Simulation summary

According to PBE, trigonal MnCrP2 (space group P-3m1) (constrained to the MnVP2 lattice) has a calculated band gap E_g of 0.00 eV. At the LDA level, a two-dimensional crystal of chromium thiophosphate shows a valence band maximum below the vacuum level of 5.87 eV. At the PBE level, tetragonal Si2CGe (space group P-4m2) ((001) plane strained biaxially by -1%) shows a mean density of states in a window of roughly ±0.2 eV centred on E_F of 0.227 states/eV per atom, a strain energy of 2.331 meV per atom and an average of the two in-plane principal stresses (tension taken as positive) of -2.223 GPa. According to SevenNet-l3i5 (machine-learned potential), BaPbZrSnO6 (space group Pmm2) (remark: without LO-TO splitting) has a highest Γ-point phonon frequency of 725 cm^-1. At the PBEsol level, C15 ZrMo2 (space group Fd-3m) shows an average volume per atom of 17.8 Å^3/atom. In experiments on ZrMo2 (Fd-3m), the volume is 18.36 Å³/atom (diffraction). At the PET-OMat-S (machine-learned potential) level, cubic ScHfMn4 (space group F-43m) shows a ΔH_f of -0.23 eV/atom. According to PBEsol, monoclinic HfTiS4 (space group P2_1/m) has an average volume per atom of 18.1 Å^3/atom. According to r²SCAN, orthorhombic ZrVN2 (space group Pmmn) (remark: doubtful: it includes the strain energy of another functional's geometry) has a ΔH_f of -1.50 eV/atom. According to MACE-MPA-0 (machine-learned potential), ScGa2AlO6 (space group R3) has a compression modulus of 185 GPa. According to SevenNet-l3i5 (machine-learned potential), tetragonal PNbS4 (space group I-4) ((001) plane strained biaxially by -1%) has a strain energy of 0.308 meV per atom and an average of the two in-plane principal stresses (tension taken as positive) of -0.174 GPa. At the r²SCAN level, wurtzite silicon carbide shows a VRH shear modulus G of 202.4 GPa, a Young's modulus (Voigt–Reuss–Hill average) of 468.5 GPa, an elastic constant C11 of 535.5 GPa, an elastic constant C12 of 106.0 GPa and an elastic constant C13 of 47.45 GPa. As measured, SiC (phase not stated) has a shear modulus of 168.3 GPa (298 K, sample density 3.128 g/cm3). As measured, SiC (α (6H), P63mc) has a Young's modulus of 450 GPa. According to PBEsol, MgCdS2 (space group R3m) (+1% biaxial strain in the (0001) plane) has an electron band mass of 0.18 m_0.